First-principles data

formula & space group & case & functional & result & measured \\
\hline
HgHfSe$_{2}$ & R$\bar{3}$m & - & r²SCAN+rVV10 & shear modulus G 18 GPa; Young modulus 43 GPa & - \\
Rb$_{2}$HgNiF$_{6}$ & Fm$\bar{3}$m & transition: Néel & r²SCAN+U fit to orders & paramagnetic Curie temperature θ$_{p}$ by total-energy mapping of magnetic orders -56 K; magnon bandwidth W from a fit to the energies of magnetic configurations 11 meV; spin-wave velocity (total-energy mapping) 7.1 km/s & - \\
FeTiO$_{2}$ & R$\bar{3}$m & - & r²SCAN+rVV10 & ρ 5.80 g/cc; E$_{compound}$ − E$_{competing}$ phases 574 meV atom⁻¹; cohesive energy E$_{c}$ 5.85 eV atom⁻¹; N(E$_{F}$) 0.56 per eV per atom & - \\
La$_{2}$Se$_{3}$ (lanthanum(III) selenide) & P$\bar{3}$m1 & - & HSE06 & calculated minimum direct energy gap 2.59 eV & La2Se3 (I-43d): band gap = 2.3 eV \\
Rb2KMnO4 & Imm2, no. 44 & - & r²SCAN+U & enthalpy of formation -1.74 eV atom⁻¹ & - \\
RbPaSe3 & P63/mmc & element: Rb & r²SCAN+rVV10, harmonic & lowest zone-centre optical mode frequency calculated with r2SCAN (negative if imaginary) -1 1/cm; highest zone-centre mode frequency from r²SCAN, neglecting LO–TO splitting 241 1/cm; min. cell-doubling phonon freq. (r2SCAN, imaginary as negative) -14 1/cm; r2SCAN imaginary soft-mode frequency (most negative value, 0 if none) -14 1/cm; highest phonon frequency calculated with r2SCAN 241 1/cm & - \\
GdPd$_{2}$Pb & Fm$\bar{3}$m & - & r2SCAN & shear modulus G 17.1 GPa; Young modulus 49 GPa & - \\
FePS & P21/c & - & HSE06 & calculated E$_{g}$ 2.09 eV & band gap = 0.25 eV (arsenopyrite type, ceramic, thermal gap, from data above 500 K, resistivity versus temperature) \\
LiYCl2 & P63/mmc & no spin & r2SCAN & ρ 3.51 g/cc; cohesive energy E$_{c}$ 3.85 eV atom⁻¹ & - \\
CuMnVO6 & P21/m & - & r²SCAN+U & enthalpy of formation -1.56 eV atom⁻¹ & - \\
Rb$_{2}$CuHgBr$_{6}$ & P$\bar{1}$ & - & r²SCAN+rVV10 & enthalpy of formation -1.10 eV atom⁻¹ & - \\
Li10Fe9O19 & P-1 & - & r²SCAN+U & enthalpy of formation -1.89 eV atom⁻¹ & - \\
Rb$_{3}$BAs$_{2}$ & C2/c & - & HSEsol & calculated minimum direct energy gap 2.36 eV; ρ 3.43 g/cc; E$_{compound}$ − E$_{competing}$ phases -9 meV atom⁻¹ & density = 3.334 g/cm³ (monoclinic, single crystal, X-ray density) \\
RbNaNi$_{2}$F$_{6}$ & P4mm & - & r²SCAN+U & site magnetic moment (max.) 1.73 Bohr magnetons; μ$_{0M}$ 0.00 T; ferromagnetic stabilization energy relative to the lowest competing magnetic order -69.7 meV per magnetic atom & - \\
BaNi(CO$_{3}$)$_{2}$ & R$\bar{3}$ & - & r2SCAN & enthalpy of formation -1.89 eV atom⁻¹ & - \\
Li5GeN3 & Cc & - & r2SCAN & ρ 3.04 g/cc; E$_{compound}$ − E$_{competing}$ phases -122 meV atom⁻¹; cohesive energy E$_{c}$ 3.52 eV atom⁻¹ & Li5GeN3 (cubic, Ia-3): density = 2.95 g/cm³ \\
CaAl$_{3}$GeS$_{5}$ & P$\bar{3}$m1 & start: HSE06 & GW (G0W0@HSE06) & calculated E$_{g}$ 1.71 eV & - \\
layered Li$_{2}$MnO$_{3}$ & C2/m & - & PBE+U & enthalpy of formation -2.10 eV atom⁻¹ & formation enthalpy = -1230 kJ/mol (powder, quoted experimental value) \\
AgAuF$_{7}$ & Imma & - & PBE & atomic volume 18.4 A^3/atom & - \\
LuSbO4 & P2/c & - & r2SCAN & net magnetic moment μ 0.00 μB per atom & - \\
PrCoSi3 & I4mm & - & PBE & shear modulus G 69.9 GPa; Young modulus 175 GPa & - \\
Na$_{2}$(N$_{3}$)(OCN) & R3m & - & r2SCAN & net magnetic moment μ 0.00 μB per atom & - \\
Ra$_{3}$BiMn$_{3}$N$_{3}$ & Fmmm & - & r2SCAN & atomic volume 22.6 A^3/atom & - \\
SmRhSe$_{3}$ & Pnma & - & PBE & enthalpy of formation -1.14 eV atom⁻¹ & - \\